Computed values

Within DD-r²SCANH, InGeCrF6 (P3) is found to have a highest spin magnetic moment among all atomic sites of 2.903 Bohr magnetons. Bi2CrAlO6 (R3) was studied in BLYP, where its highest spin magnetic moment among all atomic sites equals 2.732 Bohr magnetons. In experiments on CuWO4 (P-1), the ordered moment is 0.67 μB (for Cu). Within BEEF-vdW, triclinic CuWO4 (P-1) (remark: not the ground state) is found to have a highest spin magnetic moment among all atomic sites of 0.617 Bohr magnetons. Within PBEsol+SOC, Sr4MnCuO6 (C2/m) is found to have a highest spin magnetic moment among all atomic sites of 3.119 Bohr magnetons and a maximum absolute local orbital moment of 0.015 Bohr magnetons. Ba2Er2O5 (C2/m) was studied in r²SCAN+SOC, where its highest spin magnetic moment among all atomic sites equals 2.860 Bohr magnetons and its maximum absolute local orbital moment equals 0.945 Bohr magnetons. KFeO6Cl (P312) was studied in r²SCAN, where its highest spin magnetic moment among all atomic sites equals 1.683 Bohr magnetons. SrRuTeO6 (P312) (at 10 GPa) was studied in optB88-vdW, where its highest spin magnetic moment among all atomic sites equals 1.445 Bohr magnetons. Within r²SCAN+D3(BJ), Li3RhO4 (Cmmm) is found to have a highest spin magnetic moment among all atomic sites of 0.922 Bohr magnetons. Within r²SCAN, Fe2Ga2S5 (P-3m1) (+2.4% uniaxial strain along [11-20]) (remark: not the ground state) is found to have a highest spin magnetic moment among all atomic sites of 3.556 Bohr magnetons. RbCrF6 (R-3) was studied in HSEsol, where its highest spin magnetic moment among all atomic sites equals 0.886 Bohr magnetons. Within HISS, V3GaO6 (R3) is found to have a highest spin magnetic moment among all atomic sites of 1.682 Bohr magnetons. Within HSE06, Hf2VSSe5 (P3m1) is found to have a highest spin magnetic moment among all atomic sites of 1.350 Bohr magnetons.